DFT-PBE run on ordered Ge₀.₂Si₀.₈C (space group R3m, rhombohedral), +1.5% (0001) biaxial strain finished: volume = 11.1 Å³ per atom
PET-OMAD-S (machine-learned potential) run on hcp Ru finished: elastic constant C44 = 173.6 GPa, Poisson's ratio (Hill average) = 0.254, longitudinal speed of sound in a polycrystal = 6.790 km/s, transverse speed of sound in a polycrystal = 3.900 km/s, elastic Debye temperature = 544.1 K [experimental value: C44 = 180.6 GPa (hexagonal, single crystal, 298 K), Poisson's ratio = 0.25 (hcp, 298 K, annealed), longitudinal speed of sound = 6530 m/s, transverse speed of sound = 3.93 km/s (single crystal, 295 K), Debye temperature = 600 K (hexagonal, approximate)]
HSE06+D3(BJ) run on ordered Ti₀.₂₅Zr₀.₇₅O₂ (space group Pmm2, orthorhombic), at the lattice parameters of HfZr₃O₈ finished: calculated smallest direct gap = 4.100 eV
DFT-PBE run on CrNi₁₅Al₄ (space group P4/mmm, tetragonal) finished: formation energy = -0.36 eV per atom
PET-MAD-S 1.6 (machine-learned potential) run on ordered Cd₀.₅Zn₀.₅S (space group P4̄m2, tetragonal), at the lattice parameters of CdZnSe₂ finished: bulk modulus = 33 GPa
PET-OMat-S (machine-learned potential) run on Mn₃Co₆Ga₂Sb (space group P3̄m1, trigonal) finished: volume = 12.3 Å³ per atom
SevenNet-l3i5+D3(BJ) (machine-learned potential) run on ordered Na₀.₅Li₀.₅AlO₂ (space group C2/m, monoclinic), strained +1.2% in shear between [001] and [010] (remark: without LO-TO splitting) finished: highest zone-center phonon frequency = 687 cm⁻¹
PET-OMat-S+D3(BJ) (machine-learned potential) run on ordered In₀.₂₅Ga₀.₇₅Te₀.₂₅Se₀.₇₅ (space group P3m1, trigonal), +1% [112̄0] uniaxial strain finished: lowest optical phonon at the zone centre (negative if imaginary) = 16.93 cm⁻¹